Task: estimate the GGA-PBEsol result for Sn3STe2 [P-3m1] (+2% uniaxial strain along [0001], other dimensions held) (remark: without LO-TO splitting).
Answer: top optical phonon 174 cm⁻¹

Task: estimate the GGA-PBEsol result for pretulite (scandium(III) phosphate) (-1.5% uniaxial strain along [110]) (remark: without LO-TO splitting).
Answer: top optical phonon 1057 cm⁻¹

Task: estimate the PET-OMAD-S (machine-learned potential) result for tantalum monophosphide [P$\bar{6}$m2, hexagonal] (remark: without LO-TO splitting).
Answer: top optical phonon 372 cm⁻¹
In experiments on TaP (I41md), the highest zone-centre phonon is 411 cm⁻¹ (single crystal, Raman at room temperature).

Q: What does GGA-PBEsol give for a sheet of GaSbSeTe2 (on the lattice of InSbSeTe2) (remark: without LO-TO splitting)?
A: The top optical phonon is 187 cm⁻¹.

Q: What does GGA-PBE give for NaCl-type manganese monotelluride (remark: not the ground state; without LO-TO splitting)?
A: The top optical phonon is 138 cm⁻¹.
Measurements on MnTe (F-43m) find a highest zone-centre phonon of 190 cm⁻¹ (film, 17 K, Raman scattering).

Task: estimate the GGA-PBEsol result for zirconium(IV) oxide [Pca2$_1$, orthorhombic] (remark: without LO-TO splitting).
Answer: top optical phonon 712 cm⁻¹
In experiments on ZrO2 (monoclinic, P21/c), the highest zone-centre phonon is 753 cm⁻¹ (powder, Raman spectroscopy).

Q: What does GGA-PBE give for chalcopyrite CuGaTe2 [I-42d] (+1.6% biaxial strain in the (001) plane) (remark: without LO-TO splitting)?
A: The top optical phonon is 191 cm⁻¹.

Q: What does MACE-MPA-0 (machine-learned potential) give for Au2Bi2SnSb [Pmm2] (remark: doubtful: it relaxed to a cell whose proportions differ from the given one's by over 8%; without LO-TO splitting)?
A: The top optical phonon is 128 cm⁻¹.

Q: What does SevenNet-l3i5 (machine-learned potential) give for NiPd [P$\bar{3}$m1, trigonal] (remark: without LO-TO splitting)?
A: The top optical phonon is 291 cm⁻¹.

Q: What does MACE-MPA-0 (machine-learned potential) give for Na12In2CuAgO8 [Amm2] (remark: without LO-TO splitting)?
A: The top optical phonon is 589 cm⁻¹.

Task: estimate the rigid-ion Morse (force field) result for CaZn$_5$O$_6$ [P3m1, trigonal] (remark: without LO-TO splitting).
Answer: top optical phonon 707 cm⁻¹

Q: What does PET-OMat-S (machine-learned potential) give for LaPbGe [P-6m2] (remark: without LO-TO splitting)?
A: The top optical phonon is 152 cm⁻¹.

Task: estimate the GGA-PBEsol result for TiMo [Pm-3m] (on the lattice of WMo) (remark: without LO-TO splitting).
Answer: top optical phonon 244 cm⁻¹

Q: What does GGA-PBEsol give for calcite-type ScBO3 [R-3c] (remark: without LO-TO splitting)?
A: The top optical phonon is 1216 cm⁻¹.

Q: What does LDA give for ordered CuSe$_{0.5}$Te$_{0.5}$ [P$\bar{6}$m2, hexagonal] (-1.6% uniaxial strain along [0001]) (remark: without LO-TO splitting)?
A: The top optical phonon is 210 cm⁻¹.

Q: What does PET-MAD-S 1.6 (machine-learned potential) give for CsCl-type ruthenium monosilicide (-3% uniaxial strain along [110]) (remark: without LO-TO splitting)?
A: The top optical phonon is 301 cm⁻¹.